DFT results

rhombohedral ZrTiN2 (R-3m) was studied in GGA-PBEsol, where its D(E) averaged from about 0.2 eV below to about 0.2 eV above EF equals 0.384 states/eV per atom and its avg. Fermi velocity vF equals 6.966 10⁵ m/s.

Within GGA-PBE, monoclinic Ca2SnTeO6 (C2/m) (+1% (001) biaxial strain) is found to have a theoretical electronic band gap of 1.25 eV.

A free-standing 2D crystal of SnSSe was studied in GGA-PBE, where its CBM depth below vacuum equals 4.98 eV.

trigonal InAuSb2 (P3m1) was studied in GGA-PBEsol, where its formation enthalpy equals 0.11 eV per atom.

Within GGA-PBE, Ga2InN3 (P-3m1) (on the lattice of Sc2InN3) (remark: doubtful) is found to have a D(E) averaged from about 0.2 eV below to about 0.2 eV above EF of 0.078 states/eV per atom.

orthorhombic hafnium zirconate (Cmmm) ((001) in-plane biaxial strain of +1.5%, no out-of-plane cell relaxation) was studied in GW (G0W0 from PBE), where its theoretical smallest direct gap equals 5.016 eV.

tetragonal PbSi2N4 (I-42d) was studied in GFN1-xTB (tight binding), where its mean atomic volume equals 12.5 Å3/atom.

Within GGA-PBEsol, vysotskite (PdS) (P42/m) (at 12 GPa) (remark: doubtful: the gap is so narrow that the bands may be crossed or inverted) is found to have a theoretical electronic band gap of 0.05 eV. Measurements on PdS (P42/m) at ambient pressure find a band gap of 1.6 eV.

Within GGA-PBEsol, hexagonal LiMg (P-6m2) is found to have a D(E) averaged from about 0.2 eV below to about 0.2 eV above EF of 0.482 states/eV per atom and an avg. Fermi velocity vF of 8.196 10⁵ m/s.

trigonal HfZrS4 (P-3m1) (+0.8% (0001) biaxial strain) was studied in MACE-MPA-0+D3(BJ) (machine-learned potential), where its ΔE vs. the undeformed cell equals 1.581 meV per atom and its average of the two in-plane principal stresses (tension taken as positive) equals 1.414 GPa.

Within WC, Ni2In3 (P-3m1) is found to have a formation enthalpy of -0.20 eV per atom. Experiment gives Ni2In3 (P-3m1) a formation enthalpy of -103.6 kJ/mol (298.15 K, experimental value quoted from Schmid).

WO3 (Cmcm) (-1% uniaxial strain along [100]) was studied in r²SCAN (remark: without LO-TO splitting), where its highest-frequency Γ mode without LO–TO splitting equals 1008 cm^-1.